Simulation summary

## Na2POF5 in Imm2, #44
r²SCAN results
remark: without LO-TO splitting
highest Γ-point phonon frequency: 1075 cm^-1

## HfZnN2 in P3m1, #156
SevenNet-0 (machine-learned potential) results
remark: without LO-TO splitting
highest Γ-point phonon frequency: 627 cm^-1

## Co2TaTiSi2 in Amm2, #38, (010) in-plane biaxial strain of -3.6%
r²SCAN results
remark: without LO-TO splitting
highest Γ-point phonon frequency: 437 cm^-1

## Sn2Cd2S3Te in Amm2, #38
LDA results
remark: without LO-TO splitting
highest Γ-point phonon frequency: 248 cm^-1

## SnIn2Si3O11 in P1, #1
r²SCAN+D3(BJ) results
remark: without LO-TO splitting
highest Γ-point phonon frequency: 1116 cm^-1

## NbCs2F4 in I4/mmm, #139
GGA-PBEsol results
remark: without LO-TO splitting
highest Γ-point phonon frequency: 454 cm^-1

## CuPtF6 in R-3, -2% uniaxial strain along [0001]
GGA-PBEsol results
remark: without LO-TO splitting
highest Γ-point phonon frequency: 561 cm^-1

## PbRaSO6 in P312, #149
GGA-PBEsol results
remark: without LO-TO splitting
highest Γ-point phonon frequency: 688 cm^-1

## BaGe2 (barium digermanide) in P-3m1, #164
r²SCAN results
remark: without LO-TO splitting
highest Γ-point phonon frequency: 212 cm^-1

## Ti2S2SeTe in P3m1, #156
r²SCAN+rVV10 results
remark: without LO-TO splitting
highest Γ-point phonon frequency: 370 cm^-1

## GaIn3Se3S in Cm, #8, pressure: 2 GPa
PET-MAD-S 1.6+D3(BJ) (machine-learned potential) results
remark: without LO-TO splitting
highest Γ-point phonon frequency: 302 cm^-1

## Sc2RuPt in P4/mmm, +3% biaxial strain in the (100) plane, other dimensions held
PET-OMAD-S (machine-learned potential) results
remark: without LO-TO splitting
highest Γ-point phonon frequency: 305 cm^-1

## Sr2PbO4 in I4/mmm
GGA-PBEsol results
remark: without LO-TO splitting
highest Γ-point phonon frequency: 637 cm^-1

## RhBa2 in Fm-3m, #225
GGA-PBEsol results
remark: without LO-TO splitting
highest Γ-point phonon frequency: 86 cm^-1

## rhombohedral dibismuth tritelluride in R-3m, #166, uniaxial ε_[1-100] = -3.6%, ε_⊥ = 0
GFN1-xTB (tight binding) results
remark: without LO-TO splitting
highest Γ-point phonon frequency: 186 cm^-1
measured: unstrained Bi2Te3 (R-3m): highest zone-centre phonon = 132.1 cm⁻¹ (Raman)

## Hf2Mg3 in R-3m, #166
r²SCAN results
remark: without LO-TO splitting
highest Γ-point phonon frequency: 254 cm^-1

## KNbS3 in Amm2
SevenNet-0 (machine-learned potential) results
remark: doubtful: it relaxed to a cell whose proportions differ from the given one's by over 8%; without LO-TO splitting
highest Γ-point phonon frequency: 484 cm^-1

## yttrium hypocarbide electride in R-3m, #166
PET-OMAD-S (machine-learned potential) results
remark: without LO-TO splitting
highest Γ-point phonon frequency: 407 cm^-1

## Y2AlInO6 in Cm, -3% biaxial strain in the (100) plane
PET-MAD-S 1.6 (machine-learned potential) results
remark: without LO-TO splitting
highest Γ-point phonon frequency: 791 cm^-1

## Sn5Se7 in C2/m, #12
r²SCAN results
remark: without LO-TO splitting
highest Γ-point phonon frequency: 193 cm^-1

## In3Ni2RuMg3 in P-62m, #189
GGA-PBEsol results
remark: without LO-TO splitting
highest Γ-point phonon frequency: 297 cm^-1

## Ge3SSeTe in Cm, #8
GGA-PBEsol results
remark: without LO-TO splitting
highest Γ-point phonon frequency: 230 cm^-1

## Ti2ZrYP2 in I4mm, #107
GGA-PBEsol results
remark: without LO-TO splitting
highest Γ-point phonon frequency: 347 cm^-1

## gamma-sodium aluminum dioxide
r²SCAN results
remark: without LO-TO splitting
highest Γ-point phonon frequency: 880 cm^-1

## ordered Al0.8Ga0.2N in Immm, #71, (001) in-plane biaxial strain of -1.2%
r²SCAN+D4 results
remark: without LO-TO splitting
highest Γ-point phonon frequency: 819 cm^-1

## CaZnSn in P63mc, at 1.5 GPa
PET-MAD-S 1.6 (machine-learned potential) results
remark: without LO-TO splitting
highest Γ-point phonon frequency: 228 cm^-1

## V4Cr in R-3m, at 12 GPa
HSE06 results
remark: without LO-TO splitting
highest Γ-point phonon frequency: 318 cm^-1

## Ga2O3 (gallium sesquioxide) in R-3, #148
GGA-PBEsol results
remark: without LO-TO splitting
highest Γ-point phonon frequency: 663 cm^-1
measured: Ga2O3 (β, C2/m): highest zone-centre phonon = 766.7 cm⁻¹ (298 K, Ag(10), highest Raman-active mode)

## InNaCs2I4 in P2/m, #10, (001) in-plane biaxial strain of +2%
r²SCAN results
remark: without LO-TO splitting
highest Γ-point phonon frequency: 102 cm^-1

## AuPtAg10 in Fmmm, #69, (100) in-plane biaxial strain of -1.5%
r²SCAN results
remark: without LO-TO splitting
highest Γ-point phonon frequency: 171 cm^-1

## chalcopyrite silver thioaluminate, uniaxially strained by -1% along [001]
r²SCAN results
remark: without LO-TO splitting
highest Γ-point phonon frequency: 443 cm^-1

## Ga3In3As2Sb4 in Pmm2, #25
GGA-PBEsol results
remark: without LO-TO splitting
highest Γ-point phonon frequency: 223 cm^-1